[r²SCAN] nickel aluminum silicide (NiAlSi) in F-43m, no. 216: magnetization M = 0.00 Bohr magnetons per atom
[r2SCAN+rVV10] Cs2In3Br9 in P321: V/N = 33.2 Å^3/atom
[r2SCAN+rVV10] Be11CP6 in R3, no. 146: magnetization M = 0.00 Bohr magnetons per atom
[r²SCAN] tantalum palladium silicide (Ta4PdSi) in P4/mcc, no. 124: theoretical E_g = 0.00 eV
[PBE+U] manganese oxide (Mn7O8) in I4/mmm, no. 139: heat of formation = -1.96 eV/atom
[r²SCAN] Pt3VO8 in P2/m: heat of formation = -1.14 eV/atom
[HSE] lithium gallium hydride (LiGaH4) in P3121, no. 152: theoretical smallest valence-to-conduction band separation at the same k-point = 6.66 eV
[r²SCAN] lithium nickel chromium sulfide (LiNiCr3S6) in R3, no. 146 (remark: the magnetic order is undecided): largest atom-resolved magnetic moment = 2.72 Bohr magnetons, J_s = 0.07 T, ferromagnetic stabilization energy relative to the lowest competing magnetic order = -42.1 meV per magnetic atom
[r2SCAN+U] cesium rubidium nickel oxide (Cs2Rb2NiO5) in P-1, no. 2: V/N = 22.6 Å^3/atom
[r²SCAN] niobium molybdenum oxide (NbMoO4) in I41md, no. 109: largest atom-resolved magnetic moment = 0.50 Bohr magnetons, J_s = 0.00 T, absolute value of the spin polarization at E_F = 0.0 %, ferromagnetic stabilization energy relative to the lowest competing magnetic order = -20 meV per magnetic atom
[r2SCAN+U] sodium cobalt fluoride (Na3CoF6) in P-1, no. 2: V/N = 12.7 Å^3/atom
[HSE] LaHBr2 in P63/mmc, no. 194: theoretical smallest valence-to-conduction band separation at the same k-point = 4.90 eV
[HSEsol] yttrium silver selenide (YAgSe2) in P-3m1, no. 164: heat of formation = -1.41 eV/atom
[r2SCAN+U+rVV10] Mn2CrBrCl5 in Cm, no. 8 (remark: the magnetic order is undecided): largest atom-resolved magnetic moment = 4.46 Bohr magnetons, J_s = 0.00 T, ferromagnetic stabilization energy relative to the lowest competing magnetic order = -4 meV per magnetic atom
[r²SCAN] Fe-Co compound FeCo in P4/nmm, no. 129: V/N = 11.4 Å^3/atom; vs measured: FeCo (Pm-3m): volume 11.66 Å³/atom (diffraction)
[r²SCAN] rubidium calcium magnesium hydride (Rb2CaMgH6) in Fm-3m, no. 225: theoretical E_g = 3.82 eV